First-principles data

We ran r2SCAN on Mn2CdZnO4 (manganese cadmium zinc oxide) in I-42m (at the lattice parameters of Mg2CdZnO4) and found that its mean density of states in a window of roughly ±0.2 eV centred on EF is 0.107 states/eV per atom, its spin polarization near the Fermi level is 87.68 % and its maximum spin magnetic moment on a single atom is 4.126 Bohr magnetons. We ran r2SCAN on orthorhombic lanthanum gallium oxide in Pnma and found that its length of lattice vector a is 5.501 Å, its lattice constant b is 7.783 Å, its lattice parameter c is 5.522 Å, its crystal density is 7.210 g cm⁻³, its average nearest-neighbor distance ⟨dNN⟩ is 2.066 Å and its shortest Ga nearest-neighbour distance is 1.977 Å. Experimentally, it has a = 3.89 Å (pseudocubic, pseudocubic cell, on the paper's own axes) and a density of 7.208 g/cm³ (perovskite, from unit-cell volume). We ran LAK on FeSi (iron monosilicide) in Pm-3m (-1% (111) biaxial strain) and found that its calculated E_gap is 0.00 eV. Experimentally, FeSi (cubic) has a band gap of 0.06 eV (approximate, at or below 100 K; gap disappears on warming). We ran vdW-DF-C09 on GaSb (gallium(III) antimonide) in Fm-3m and found that its E_f is 0.03 eV per atom. In the lab, GaSb (F-43m) shows a formation enthalpy of -41.9 kJ/mol. When TiPd2O6 (titanium palladium oxide) in P-31m is calculated with r2SCAN, the electron effective mass is 0.66 m₀. We ran r2SCAN+SOC on Pb3S2I2 in C2/m and found that its harmonic mean of the directional hole effective masses is 0.343 m₀. We ran PBEsol on In4AlGaN6 (indium aluminum gallium nitride) in Pm (uniaxial strain ∥ [100]: +2%) and found that its atomic volume is 13.9 Å3/atom. When Na3TeF in Pm-3m (at 4 GPa) is calculated with QSGW, the calculated Eg (direct) is 5.698 eV. When Co3Fe3Ti2TaSi3 in Imm2 is calculated with PBEsol+DMFT, the calculated E_gap is 0.00 eV. We ran WC on HfScTa2Ga2 intermetallic in Imma and found that its mean density of states in a window of roughly ±0.4 eV centred on EF is 0.786 states/eV per atom. We ran MACE-MPA-0 (machine-learned potential) on MgK2SiS4 in I-42m and found that its isotropic shear modulus μ (Hill approximation) is 13.22 GPa, its modulus of elasticity (Hill average) is 33.92 GPa, its elastic tensor component C11 is 43.65 GPa, its elastic tensor component C12 is 13.76 GPa, its elastic tensor component C13 is 9.18 GPa and its elastic tensor component C33 is 92.91 GPa. When La2C2P4ClF in Pm is calculated with HSE06, the atomic volume is 22.0 Å3/atom. When CdZn2S3 (cadmium zinc sulfide) in I-4m2 (-1.5% (001) biaxial strain) is calculated with r2SCAN, the length of lattice vector a is 3.843 Å, the lattice parameter c is 17.16 Å, the crystal density is 4.448 g cm⁻³, the average nearest-neighbor distance ⟨dNN⟩ is 2.366 Å, the shortest Zn nearest-neighbour distance is 2.334 Å and the d_max from Zn to its first coordination shell is 2.338 Å. We ran r2SCAN on Sn2SiGe5 in Cm and found that its crystal density is 5.176 g cm⁻³, its average nearest-neighbor distance ⟨dNN⟩ is 2.483 Å, its length of lattice vector a is 13.73 Å, its lattice constant b is 4.141 Å, its lattice parameter c is 7.203 Å and its angle between the a and c axes of the conventional cell is 99.89 deg. When W4S5Se3 in Pm is calculated with r2SCAN0 (remark: doubtful), the calculated Eg (direct) is 0.976 eV. We ran r2SCAN+SOC on Na2AcYS4 (sodium actinium yttrium sulfide) in P2/m (at 3 GPa) and found that its atomic volume is 23.5 Å3/atom. We ran PBEsol on GaN (gallium mononitride) in P42/mnm (at 8 GPa) and found that its atomic volume is 11.4 Å3/atom. Experiment gives GaN (P63mc) at ambient pressure a volume of 11.52 Å³/atom (diffraction). When BaSrF4 (barium strontium fluoride) in P4/mmm is calculated with PBEsol, the lowest zone-center optical phonon frequency (negative if imaginary) is 106.7 cm-1, the average electronic part of the relative permittivity is 2.357, the n∞ (orientational average) is 1.535 and the birefringence n∥ − n⊥ relative to the optic axis is 0.002. When wurtzite-derived zinc silicon nitride (-1% (001) biaxial strain) is calculated with r2SCAN, the lowest zone-center optical phonon frequency (negative if imaginary) is 146.9 cm-1, the average electronic part of the relative permittivity is 4.779 and the n∞ (orientational average) is 2.186. When ZnSiN2 (Pna21) is measured, the refractive index is 2.18 (film, at 676.4 nm, in the basal plane, TM guided mode, assumed to be n_y). When BaSrMo2O8 (barium strontium molybdenum oxide) in Pm (+0.8% (100) biaxial strain) is calculated with HSE06, the atomic volume is 16.9 Å3/atom. We ran rVV10 on GeSn2Se6 in C2/m and found that its isotropic shear modulus μ (Hill approximation) is 13.97 GPa, its modulus of elasticity (Hill average) is 37.02 GPa and its Poisson's ratio νH in the Hill approximation is 0.325. We ran LDA on NiWS4 (nickel tungsten sulfide) in P2/c (remark: doubtful: it includes the strain energy of another functional's geometry) and found that its E_f is -0.51 eV per atom. When V4SiC2S in P-6m2 (at the lattice parameters of Ti4SiC2S) is calculated with rSCAN, the calculated E_gap is 0.00 eV. We ran PBEsol on GaAl5P6 (gallium aluminum phosphide) in Pmm2 and found that its atomic volume is 20.4 Å3/atom. We ran PBEsol on Ti4Ga3 intermetallic in P6/mmm and found that its resistivity ρ at 300 K is 16.7 micro-ohm cm. When Lu4Au3Li intermetallic in P4/mmm (at the lattice parameters of Y4Au3Li) is calculated with PBEsol+SOC, the calculated E_gap is 0.00 eV. When SrB2C2 in P4/mbm is calculated with r2SCAN, the crystal density is 3.716 g cm⁻³, the average nearest-neighbor distance ⟨dNN⟩ is 1.809 Å, the length of lattice vector a is 5.391 Å, the lattice parameter c is 4.098 Å and the Sr-site bond length averaged over the 16 nearest neighbours is 2.903 Å. We ran optB88-vdW on W5NbAl2 intermetallic in P-4m2 and found that its atomic volume is 15.9 Å3/atom. When Ga5Al2As4Sb3 in R3m (-1.5% biaxial strain in the (10-10) plane) is calculated with HISS, the calculated E_gap is 0.59 eV. We ran r2SCAN on AlGa2InN2P2 in Pm and found that its atomic volume is 16.4 Å3/atom. We ran PBEsol+DMFT on Ti4Co3Cu intermetallic in Pmmm and found that its largest persistent d-electron local moment in the paramagnet is 0.434 Bohr magnetons, its largest equal-time local magnetic moment of any d shell is 1.653 Bohr magnetons and its quasiparticle mass enhancement is 1.522. We ran RPA@r2SCAN on MgPt2Ga intermetallic in P4/mmm (remark: doubtful: it includes the strain energy of another functional's geometry) and found that its E_f is -0.81 eV per atom.